InGaN2 (I-42d)
functional: HSE06
calculated bandgap energy: 1.5 eV
experimental value: In0.5Ga0.5N (alloy, wurtzite, P63mc): band gap = 1.75 eV (film, 295 K, optical absorption)

Ti2RhSe4 (No. 12)
functional: r2SCAN
calculated bandgap energy: 0.0 eV

Y10O21 (No. 2)
functional: HSE06
calculated bandgap energy: 5.3 eV

WTa2CsS6 (No. 193)
functional: r2SCAN
calculated bandgap energy: 0.0 eV

wurtzite BeSe
functional: r2SCAN+rVV10
calculated bandgap energy: 3.6 eV
experimental value: BeSe (adamantine, F-43m): band gap = 4.3 eV (300 K)

GaAl4As5 (Cmc21)
functional: HSE06
calculated bandgap energy: 2.3 eV

Y3La5O12 (No. 6)
functional: HSE06
calculated bandgap energy: 5.0 eV

Au2CoZr6 (No. 189)
functional: r2SCAN
calculated bandgap energy: 0.0 eV

Mg3Ga4Al2Te12 (P1)
functional: HSE06
calculated bandgap energy: 2.3 eV

LaB2C2 (No. 127)
functional: r2SCAN
calculated bandgap energy: 0.0 eV

Na4Ag2MnCl8 (Pmmm)
functional: HSE06
calculated bandgap energy: 3.6 eV

ilmenite-type LiAsO3
functional: r2SCAN+rVV10
calculated bandgap energy: 4.6 eV

Nb4Sn3O16 (No. 12)
functional: HSE06
calculated bandgap energy: 4.3 eV

CdPbBr4 (No. 19)
functional: HSE06
calculated bandgap energy: 3.8 eV

Mg2SiO4 (No. 227)
functional: DD-r2SCANH
calculated bandgap energy: 9.2 eV
experimental value: Mg2SiO4 (forsterite, Pnma): optical gap = 7.5 eV (single crystal, onset of absorption, possibly excitonic, band gap may be higher, optical transmission)

Ho2Ti2O7 (Fd-3m)
functional: HSE06
remark: 4f levels left out
calculated bandgap energy: 4.5 eV